{"formula": "cubic V3Si", "xc": "hybrid DFT (HSE06)", "calculated band gap [eV]": 0.00, "lab value": "band gap = 0 eV (a metal, no gap)"}
{"formula": "KZrSe2F", "sg": "P2_1/m", "case": "(0 1 0) slab, d_slab = 5.7 Å", "xc": "r2SCAN+SOC", "calculated band gap [eV]": 1.00}
{"formula": "NbPd5Ag2", "sg": "Fmmm", "xc": "DFT (r2SCAN)", "calculated band gap [eV]": 0.00}
{"formula": "RbHg2InTe4", "sg": "I222", "xc": "rev-vdW-DF2", "calculated band gap [eV]": 1.22}
{"formula": "BeZnGe2As4", "sg": "I-42m", "xc": "hybrid DFT (HSE06)", "calculated band gap [eV]": 0.47}
{"formula": "ordered AgCl0.5Br0.5", "sg": "Fmm2", "case": "(1 0 0) slab, d_slab = 5.6 Å", "xc": "DFT (r2SCAN)", "calculated band gap [eV]": 2.29}
{"formula": "Ba2AgAuPb12", "sg": "I4/mmm", "xc": "BEEF-vdW", "calculated band gap [eV]": 0.00}
{"formula": "KCuS", "sg": "Pnma", "case": "(001) surface, 12.4 Å film", "xc": "PBEsol+D3", "calculated band gap [eV]": 1.54}
{"formula": "Au4InSi", "sg": "P-1", "case": "(100) surface, 8.9 Å film", "xc": "hybrid DFT (HSE06)", "calculated band gap [eV]": 0.00}
{"formula": "ZrPdIn2", "sg": "Cmcm", "case": "(0 0 1) slab, d_slab = 3.5 Å", "xc": "HISS", "calculated band gap [eV]": 0.00}
{"formula": "AlSb", "sg": "P42/mnm", "case": "(100) surface, 15.0 Å film", "xc": "HISS+SOC", "calculated band gap [eV]": 0.88, "lab value": "bulk AlSb (F-43m): band gap = 1.6 eV"}
{"formula": "HfZrS3Se", "sg": "C2/m", "case": "sheet, 1 layer", "xc": "r2SCAN+D3(BJ)", "calculated band gap [eV]": 1.17}
{"formula": "Bi2SeO6", "sg": "Ccce", "xc": "rVV10", "calculated band gap [eV]": 2.23}
{"formula": "ScPoBr", "sg": "Pmmn", "case": "two-dimensional crystal, 1-layer", "xc": "BEEF-vdW", "calculated band gap [eV]": 0.41}
{"formula": "LaPtGe3", "sg": "P2/m", "case": "(100) surface, 8.5 Å film", "xc": "DFT (r2SCAN)", "calculated band gap [eV]": 0.00}
{"formula": "YZrAs", "sg": "I4/mmm", "case": "(1 0 0) slab, d_slab = 8.1 Å", "xc": "HISS", "calculated band gap [eV]": 0.00}
{"formula": "vacancy-ordered double perovskite Cs2TeCl6", "sg": "Fm-3m", "xc": "LC-ωPBE", "calculated band gap [eV]": 8.09, "lab value": "optical gap = 3.15 eV (powder, 300 K, UV-vis absorption)"}
{"formula": "KCdBiCl6", "sg": "P312", "xc": "hybrid DFT (HSE06)", "calculated band gap [eV]": 4.95}
{"formula": "Cu2ZnPbTe4", "sg": "Fmm2", "xc": "hybrid DFT (HSE06)", "calculated band gap [eV]": 0.00}
{"formula": "ordered GeS0.5Se0.5", "sg": "P2_1/c", "case": "two-dimensional crystal, 1-layer", "xc": "TASK", "calculated band gap [eV]": 2.06, "lab value": "bulk GeS0.5Se0.5 (alloy, Pnma): band gap = 1.38 eV (polarised absorption and photoreflectance)"}
{"formula": "Cs2CaClI3", "sg": "Immm", "xc": "HISS", "calculated band gap [eV]": 5.47}
{"formula": "Sc2Hf3N4", "sg": "P-3m1", "case": "(10-10) surface, 5.5 Å film", "xc": "hybrid DFT (HSE06)", "calculated band gap [eV]": 0.00}
{"formula": "Mn2Fe3Pd3Ni2", "sg": "P4mm", "case": "(1 1 0) slab, d_slab = 3.8 Å", "xc": "hybrid DFT (HSE06)", "remark": "not the ground state", "calculated band gap [eV]": 0.00}
{"formula": "ZnPbS2", "sg": "P4/mmm", "xc": "DFT (PBEsol)", "calculated band gap [eV]": 0.00}